According to rVV10, orthorhombic germanium monosulfide (#62) has a V/N of 22.2 Å³/atom. In experiments on it, the volume is 20.48 Å³/atom (diffraction).
At the PET-MAD-S 1.6 (machine-learned potential) level, Ga2AlAs2Sb (P3m1) shows a V/N of 24.8 Å³/atom.